{"formula": "CuSn₃O₄", "sg": "P4mm, no. 99", "xc": "DFT-LDA", "E_form [eV/atom]": -1.4}
{"formula": "GaB₅N₆", "sg": "P-62m, no. 189", "xc": "GFN1-xTB (tight binding)", "remark": "doubtful: it relaxed to a cell whose proportions differ from the given one's by over 8%", "calculated band gap [eV]": 2.6}
{"formula": "Ti₅SiN₈", "sg": "F-43m, no. 216", "case": "under biaxial strain of -1% in the (001) plane", "xc": "GGA-PBEsol", "conduction-band effective mass [m₀]": 0.23}
{"formula": "SnSi₇", "sg": "P2₁/m, no. 11", "case": "uniaxially strained by +0.8% along [001]", "xc": "DFT-LDA", "longest center-to-vertex distance in the Sn coordination polyhedron [Å]": 2.683, "average transverse strain [%]": -0.215}
{"formula": "Al₃P₂As", "sg": "P3m1, no. 156", "xc": "GGA-PBE", "lowest zone-centre optic mode frequency (negative when imaginary) [cm^-1]": 78.65, "orientationally averaged electronic relative permittivity ε_r,∞": 8.567, "n_∞ (orientational average)": 2.927, "extraordinary minus ordinary refractive index": -0.002}
{"formula": "trirutile magnesium ditantalate", "case": "pressurized to 4 GPa", "xc": "HSE06@PBE", "calculated band gap [eV]": 4.9, "observed": "MgTa2O6 (P42/mnm) at ambient pressure: band gap = 4.28 eV (absorption edge in optical transmission)"}
{"formula": "AgIn", "sg": "P3m1, no. 156", "xc": "GGA-PBE", "remark": "doubtful", "near-Fermi-level density of states (DOS, window half-width ≈ 0.2 eV) [states/eV per atom]": 0.324}
{"formula": "In₂AlP₂Sb", "sg": "I-4m2, no. 119", "case": "under biaxial strain of +1.5% in the (001) plane", "xc": "PET-MAD-S 1.6 (machine-learned potential)", "lowest zone-centre optic mode frequency (negative when imaginary) [cm^-1]": 51.39}
{"formula": "rhombohedral perovskite BiAlO₃", "xc": "HSE06@PBE", "calculated band gap [eV]": 4.2}
{"formula": "NaAlNb₂O₆", "sg": "P4/mmm, no. 123", "xc": "MACE-MPA-0 (machine-learned potential)", "lowest zone-centre optic mode frequency (negative when imaginary) [cm^-1]": -181.2}
{"formula": "WMoTe₄", "sg": "P-6m2, no. 187", "xc": "rev-vdW-DF2", "remark": "doubtful", "hole effective mass (harmonic mean over directions) [m₀]": 1.444}
{"formula": "barium aluminum tantalate", "sg": "Fm-3m, no. 225", "xc": "AM05", "lowest zone-centre optic mode frequency (negative when imaginary) [cm^-1]": 138.7}
{"formula": "Ag₂Ni₃Sn₂", "sg": "C2/m, no. 12", "xc": "MACE-MPA-0 (machine-learned potential)", "volume per atom [Å³/atom]": 18}
{"formula": "Li4CuCoO4", "sg": "P2/m", "xc": "MACE-MPA-0 (machine-learned potential)", "lowest zone-centre optic mode frequency (negative when imaginary) [cm^-1]": 103.3}
{"formula": "InGaAl2AsSb3", "sg": "Pm", "case": "+2% uniaxial strain along [010]", "xc": "r²SCAN", "volume per atom [Å³/atom]": 29}
{"formula": "SnCdGe₂N₄", "sg": "Cm, no. 8", "xc": "WC", "calculated band gap [eV]": 0.2}
{"formula": "PbCdSe2", "sg": "P-6m2", "xc": "r2SCAN+rVV10", "volume per atom [Å³/atom]": 35}
{"formula": "cubic perovskite silver tantalate", "case": "under biaxial strain of +4.5% in the (001) plane", "xc": "GGA-PBEsol", "conduction-band effective mass [m₀]": 0.32}
{"formula": "chromium mononitride", "sg": "P6₃/mmc, no. 194", "xc": "r²SCAN", "near-Fermi-level density of states (DOS, window half-width ≈ 0.2 eV) [states/eV per atom]": 0.663}
{"formula": "Sc₂Al₂As₃N", "sg": "I4/mmm, no. 139", "xc": "r²SCAN", "volume per atom [Å³/atom]": 18}
{"formula": "Pb2ZrHfO6", "sg": "P4mm", "xc": "HSEsol", "calculated lowest direct bandgap [eV]": 3.622}
{"formula": "Fe5Co4Pt", "sg": "P4/mmm", "xc": "SevenNet-0 (machine-learned potential)", "remark": "doubtful: it relaxed to a cell whose proportions differ from the given one's by over 8%", "VRH shear modulus G [GPa]": 46.79, "isotropic Young's modulus in the Voigt–Reuss–Hill (VRH) scheme [GPa]": 121.0, "c11 [GPa]": 130.8, "c12 [GPa]": 54.11, "c13 [GPa]": 98.67, "c33 [GPa]": 162.1}
{"formula": "Ba₃B₂As₄", "sg": "P2₁2₁2₁, no. 19", "case": "pressurized to 2 GPa", "xc": "PET-OMat-S (machine-learned potential)", "volume per atom [Å³/atom]": 30}
{"formula": "SiSn", "sg": "Cm, no. 8", "case": "under biaxial strain of -1% in the (010) plane", "xc": "PET-OMAD-S (machine-learned potential)", "volume per atom [Å³/atom]": 26}
{"formula": "BaPbPI", "sg": "Pmm2, no. 25", "case": "pressurized to 1 GPa", "xc": "DFT-LDA", "calculated band gap [eV]": 0.0}
{"formula": "Rb4TiPtH12", "sg": "P-3m1", "xc": "PET-MAD-S 1.6+D3(BJ) (machine-learned potential)", "remark": "without LO-TO splitting", "top zone-centre optical mode [cm^-1]": 2164}
{"formula": "TiWO₅", "sg": "Pm, no. 6", "case": "+2% biaxial (001) strain at constant perpendicular cell length", "xc": "PET-OMat-S (machine-learned potential)", "strain energy per atom [meV per atom]": 15.41, "⟨σ_∥⟩ (tension positive) [GPa]": 9.573}
{"formula": "Zn4SSe3", "sg": "Cm", "xc": "GGA-PBE", "calculated lowest direct bandgap [eV]": 1.298}
{"formula": "Ga₄AlPAs₄", "sg": "R3m, no. 160", "case": "under biaxial strain of +2% in the (0001) plane", "xc": "GGA-PBEsol", "volume per atom [Å³/atom]": 23}
{"formula": "CdSnPCl", "sg": "P3m1, no. 156", "xc": "rev-vdW-DF2", "cell parameter a [Å]": 3.338, "unit-cell parameter c [Å]": 20.06, "theoretical density [g/cm3]": 5.105, "nearest-neighbor distance averaged over all atoms [Å]": 2.772}
{"formula": "ZrNiSi2", "sg": "Pmc21", "case": "+1.5% biaxial strain in the (100) plane", "xc": "GGA-PBEsol", "volume per atom [Å³/atom]": 15}
{"formula": "WMoSeTe₃", "sg": "P3m1, no. 156", "case": "under biaxial strain of -1% in the (0001) plane", "xc": "rev-vdW-DF2", "remark": "doubtful", "hole effective mass (harmonic mean over directions) [m₀]": 1.838}